DFT results

compound & symmetry & case & method & remark & result & experiment \\
\hline
VTi3O8 & P2/m & - & LDA & - & mean density of states in a window of roughly ±0.4 eV centred on EF 0.260 states/eV per atom; spin polarisation of the electronic states near the Fermi level 80.57 %; highest spin moment of any atom 0.733 Bohr magnetons & - \\
Ni3Co3Ru2 & P-4m2 & - & PBE & doubtful: it includes the strain energy of another functional's geometry & E_form 0.18 eV per atom & - \\
Ta2Ni2Mg2O9 & P-3c1 & - & PBE+U & - & highest spin moment of any atom 1.790 Bohr magnetons & - \\
Mo2NbCN2 & P-6m2 & (11-20)-plane biaxial strain: +1% & PBEsol & - & calculated band-gap energy 0.00 eV & - \\
ScAlIn2N4 & P2/m & +1% biaxial strain in the (001) plane & PET-OMAD-S (machine-learned potential) & - & volume per atom 11.3 Å^3/atom & - \\
MgSiN2 & R3m & - & PW91 & without LO-TO splitting & highest-frequency Γ mode without LO–TO splitting 1029 cm⁻¹ & MgSiN2 (wurtzite-derived orthorhombic, Pna21): highest zone-centre phonon = 1026 cm⁻¹ (powder, Raman) \\
Cd2HgS2Se & P3m1 & +4.5% shear, axes [0001] and [11-20] & PBEsol0 & - & calculated minimum direct energy gap 1.503 eV & - \\
MnCdCl4 & - & two-dimensional structure, εyy = +2%, other strain components zero, y in-plane and ⊥ shortest lattice vector & PBEsol & - & electron effective mass 0.94 m0 & - \\
Ti3NbO8 & P2/m & (010)-plane biaxial strain: -1% & PBEsol & - & energy difference ΔE with respect to the unstrained lattice 2.981 meV per atom; direction-averaged in-plane stress σip (positive for tension) -3.835 GPa & - \\
PtTe & - & two-dimensional structure & LDA+SOC & - & calculated band-gap energy 0.00 eV & - \\
GaAl3N4 & Pm & - & PBE & - & ρ 3.931 g/cm³; ⟨dNN⟩ 1.908 Å; a-axis length 5.082 Å; unit-cell edge length b 3.150 Å; cell length c 5.454 Å; conventional unit cell angle β 90.04 deg & - \\
NbWMo2Ge8 & Pmmm & -1% uniaxial strain along [100] & PBEsol & - & longest center-to-vertex distance in the Mo coordination polyhedron 2.776 Å; average strain perpendicular to the loading direction 0.295 % & - \\
Sn4CuAu3 & C2/m & (001)-plane biaxial strain: -1% & r2SCAN & - & longest center-to-vertex distance in the Au coordination polyhedron 2.932 Å; out-of-plane strain normal to (001) 1.209 % & - \\
wurtzite AlSb & - & keeping the GaSb lattice & PBEsol & - & C33 118.9 GPa; C44 22.01 GPa; polycrystalline Poisson's ratio ν (Hill average) 0.301; longitudinal sound velocity vl (polycrystalline) 4.756 km s⁻¹; transverse sound velocity vt of the polycrystalline aggregate 2.538 km s⁻¹; Debye temperature from elastic constants 276.4 K & unstrained AlSb (F-43m): Poisson's ratio = 0.268 (isotropic average of measured elastic constants), longitudinal speed of sound = 4.85 km/s (298 K), transverse speed of sound = 2.84 km/s; unstrained AlSb (zincblende, F-43m): Debye temperature = 292 K (300 K) \\
Co2RhW & P4/mmm & - & PET-OMat-S (machine-learned potential) & - & minimum optical phonon frequency ω_min at the Γ point (imaginary modes negative) 100.1 cm⁻¹ & - \\
NaYAsBr & R3m & +2% biaxial strain in the (0001) plane & LDA & - & minimum optical phonon frequency ω_min at the Γ point (imaginary modes negative) 72.47 cm⁻¹; average electronic part of the relative permittivity 6.779 & - \\
Ti3HfO8 & C2/m & - & r2SCAN & - & volume per atom 10.9 Å^3/atom & - \\
SiGe & P3m1 & - & Tersoff (force field) & - & volume per atom 21.3 Å^3/atom & - \\
Cr3YLa2O9 & P6_3cm & - & PBE+U & - & magnetization M 0.60 μB per atom & - \\
Al4P2AsSb & Cm & - & HSE06 & - & calculated minimum direct energy gap 1.507 eV & - \\
GaScN2 & R-3m & - & PBE & - & average electronic part of the relative permittivity 8.895 & - \\
FeBiBr & Pmn21 & on the lattice of FeBiI & PBEsol & - & calculated band-gap energy 0.00 eV & - \\
Ga2In4Sb3As3 & Cm & - & PBEsol & - & E_form -0.12 eV per atom & - \\
zinc blende GaSb & - & - & PBEsol & - & volume per atom 28.5 Å^3/atom & - \\